Calculated properties

| Compound | Space group | Case | observed | Functional | Volume [Å³ per atom] |
|---|---|---|---|---|---|
| Li4Hf2Se3S3 | P-62m | - | - | PBE | 20 |
| B1 YAs | - | - | volume = 24.21 Å³/atom (diffraction) | PBE | 25 |
| MnO(OH) | Cm | - | MnO(OH) (Pnma): volume = 8.72 Å³/atom (diffraction) | LDA | 9 |
| K3Mn2OsH9 | R-3m | - | - | r2SCAN+rVV10 | 13 |
| Zr3N3SCl | R-3m | - | - | r2SCAN+rVV10 | 16 |
| Na2AlBO4 | Pc | - | - | r2SCAN | 10 |
| CsSbBSe3 | C2/m | - | - | r2SCAN+rVV10 | 30 |
| rocksalt CaS | Fm-3m | - | volume = 23.03 Å³/atom (diffraction) | r2SCAN+rVV10 | 23 |
| Nb3Co2Si | Fd-3m | - | - | r2SCAN | 14 |
| LiCaC2N | C2/m | no spin | - | r2SCAN | 13 |
| MoCo2B4 | Immm | - | volume = 8.34 Å³/atom (diffraction) | r2SCAN | 8 |
| GdZnGa | P63mc | - | - | r2SCAN | 20 |
| HfSiS | Pnma | - | HfSiS (P4/nmm): volume = 16.52 Å³/atom (diffraction) | r2SCAN | 17 |
| HoPd4Au3 | I4/mmm | - | - | vdW-DF3-opt2 | 17 |
| NaLuW2O8 | P-3m1 | - | - | r2SCAN | 16 |
| monoclinic InNbO4 | - | - | volume = 11.96 Å³/atom (diffraction) | PBE | 12 |
| KPbBi | P63mc | - | - | r2SCAN+rVV10 | 39 |
| Ta3Co3B2P | P-62m | - | - | r2SCAN | 11 |
| Sr2(HSO4)2(SO4) | P-1 | - | - | r2SCAN+rVV10 | 12 |
| Cu2BeO3 | I-4m2 | - | - | HSE06 | 9 |
| KSr2SbI2 | P-3m1 | - | - | r2SCAN | 42 |
| RbPN2 | R-3m | - | - | PBE | 12 |
| V2Rh3PtGe2 | P-4m2 | - | - | PBE | 14 |
| RbAg3O2 | I-4m2 | - | - | r2SCAN | 23 |